VTaO5 (space group P21/m, #11), +0.5% [100] uniaxial strain by DFT (PBEsol) → hole effective mass m_h* harmonically averaged over directions 2.467 mₑ, strain energy per atom 0.152 meV/atom, uniaxial stress σ (positive in tension) 0.965 GPa
LaPd2Ge2 (space group I4/mmm) by DFT (PBE) → E_form -0.83 eV per atom
InLiCs2I6 (space group P4/mmm, #123) by DFT (PBE) → density 4.265 g/cm³, ⟨d_NN⟩ 3.164 Å, lattice parameter along the a axis 6.031 Å, unit cell dimension c 12.30 Å, mean distance between the indium site and the 6 closest atoms 2.959 Å
ordered W0.75Mo0.25Ge0.25Si1.75 (space group Pmm2, #25) by r2SCAN+rVV10 (remark: doubtful: it includes the strain energy of another functional's geometry) → E_form -0.31 eV per atom
Sn2Au3Pd3 (space group Pmm2, #25), -2.4% (001) biaxial strain by r2SCAN meta-GGA → maximum first-shell Pd–neighbour separation r_max 3.109 Å, out-of-plane strain ε_⊥ for the (001) orientation 4.540 %
MoW2NbS8 (space group P3m1, #156) by optB88-vdW → density of states within about 0.4 eV of the Fermi energy 0.195 states/eV per atom
W2MoReTe8 (space group Pm) by PBE+D3(BJ) → minimum distance from W to its nearest neighbors 2.677 Å, maximum first-shell W–neighbour separation r_max 2.892 Å
Ba2YNbO6 (space group Fm-3m), +1.5% uniaxial strain along [111] by DFT (PBE) → lattice parameter along the a axis 8.522 Å, density 5.931 g/cm³, ⟨d_NN⟩ 2.231 Å, minimum distance from Y to its nearest neighbors 2.251 Å, maximum first-shell Y–neighbour separation r_max 2.251 Å, mean lateral strain ε_lat -0.439 %; vs experiment: unstrained Ba2YNbO6 (Fm-3m): a = 8.436 Å, density 6.11 g/cm³
2H-carborundum, wurtzite input cell by PBE+D3(BJ) (remark: doubtful: it includes the strain energy of another functional's geometry) → relative energy vs. the Pmma polymorph -789.0 meV/atom
In3Ga5Te3Se5 (space group P3m1), +3% biaxial strain in the (0001) plane, other dimensions held by PET-OMat-S+D3(BJ) (machine-learned potential) → strain energy per atom 13.67 meV/atom, mean in-plane stress σ_∥ (positive = tensile) 2.403 GPa
CrFeO3 (space group R32), +2.25% biaxial strain in the (11-20) plane, other dimensions held by DFT (PBE) → maximum site-projected spin moment 3.530 Bohr magnetons, strain energy per atom 12.78 meV/atom, mean in-plane stress σ_∥ (positive = tensile) 9.053 GPa
Al2CuNi (space group P4/mmm, #123) by MACE-MPA-0 (machine-learned potential) → modulus of rigidity (Hill average) 50.84 GPa, VRH-averaged elastic modulus E 136.8 GPa, elastic stiffness constant C11 182.0 GPa, elastic stiffness constant C12 128.6 GPa, elastic stiffness constant C13 136.2 GPa, elastic stiffness constant C33 162.5 GPa
HfTiCN (space group P4/mmm, #123) by SevenNet-l3i5 (machine-learned potential) → elastic stiffness constant C44 148.6 GPa, Poisson's ratio (Voigt–Reuss–Hill average) 0.244, polycrystalline P-wave velocity 7.225 km s⁻¹, polycrystalline shear wave velocity 4.202 km s⁻¹, Debye temperature (elastic) 619.8 K; vs experiment: HfTiCN (alloy, Fm-3m): Poisson's ratio 0.21 (sound velocity)
WNbSr2O6 (space group P4/m, #83), at a pressure of 8 GPa by PET-OMAD-S (machine-learned potential) → cell volume per atom 12.2 Å³/atom
ordered Hf0.5Zr0.25Ti0.25N (space group P2/m, #10) by MACE-MPA-0 (machine-learned potential) → E_form -1.77 eV per atom
L10 CuAu, +1% (001) biaxial strain by r2SCAN meta-GGA → density of states within about 0.2 eV of the Fermi energy 0.288 states/eV per atom, mean in-plane stress σ_∥ (positive = tensile) 0.544 GPa
ordered W0.375Mo0.625 (space group C2, #5), -2.4% (001) biaxial strain by EAM (force field) → cell volume per atom 15.4 Å³/atom
zirconium chloride (space group P2/c, #13) by rev-vdW-DF2 → E_form -1.98 eV per atom; vs experiment: formation enthalpy -962.32 kJ/mol, or -1.9948 eV/atom
CoAuSi2 (space group Pmn21) by PET-OMat-S (machine-learned potential) → E_form -0.11 eV per atom
ordered Cd0.5Zn0.5Te (space group P3m1, #156), -2% [11-20] uniaxial strain by MACE-MPA-0 (machine-learned potential) → strain energy per atom 1.794 meV/atom, uniaxial stress σ (positive in tension) -0.871 GPa
Sn2GeSi4 (space group R3m, #160), +0.5% (0001) biaxial strain by SevenNet-0 (machine-learned potential) → cell volume per atom 24.5 Å³/atom
BiPdNd (space group F-43m, #216) by DFT (PBE) (remark: not the ground state) → density of states within about 0.2 eV of the Fermi energy 2.119 states/eV per atom, average electron speed at the Fermi level 0.856 10⁵ m/s, spin polarization around the Fermi energy 88.33 %, maximum site-projected spin moment 3.059 Bohr magnetons
α-ditantalum carbide by DFT (PBE) → density of states within about 0.2 eV of the Fermi energy 0.235 states/eV per atom, average electron speed at the Fermi level 4.496 10⁵ m/s
Ti3TlNi4O12 (space group R-3) by PBE+U → cell volume per atom 10.5 Å³/atom